crystal, symmetry, system, functional, remark, result, observed
2H delafossite AgCoO2, -, "+2.25% (0001) biaxial strain, out-of-plane dimension fixed", DFT-HSE06, "doubtful: the step to a band edge, which was taken from another method's bands, may not hold here", calculated smallest direct gap 2.989 eV, -
ordered KTa0.5Nb0.5O3, #123, -, DFT-PBEsol, -, volume 13 Å³ per atom, -
ZrTi4Nb3N8, #160, -, PET-OMAD-S (machine-learned potential), -, volume 10 Å³ per atom, -
RuCoNiGe6, #156, -, DFT-PBEsol, -, formation energy -0.2 eV per atom, -
ordered GaSe0.5S0.5, #164, "ordered, space group P-3m1, 0% unlike pairs", PBE+D3(BJ), -, density 4.489 g/cm³; mean distance to the nearest neighbour 2.418 Å, -
ordered Zn0.5Hg0.5I2, #115, -, DFT (LDA), -, hole mass (harmonic mean over directions) 0.502 m_e, -
LaOH, Fddd, at 12 GPa, DFT-HSE06, -, calculated band gap 3.0 eV, -
PbBeS2, #156, -, rev-vdW-DF2, doubtful, hole mass (harmonic mean over directions) 0.554 m_e, -
TaNbO5, #31, uniaxially strained by -1% along [010], DFT (LDA), -, lattice constant a 3.816 Å; lattice constant b 3.829 Å; lattice constant c 12.93 Å; density 6.219 g/cm³; mean distance to the nearest neighbour 1.896 Å; shortest distance from Nb to its first shell of neighbours 1.833 Å, -
PtSe2, -, "2D sheet, +1.2% in-plane uniaxial strain perpendicular to the shortest lattice vector", DFT-HSE06, -, calculated smallest direct gap 2.127 eV, -
Co3Ni5B4, #38, under biaxial strain of -3% in the (001) plane, PET-OMat-S (machine-learned potential), -, "energy relative to the unstrained cell 22.98 meV/atom; mean in-plane stress, positive in tension -14.72 GPa", -
rock-salt PbSe, -, -, r2SCAN+rVV10, -, volume 29 Å³ per atom, "volume 28.45 Å³/atom (120 K, diffraction)"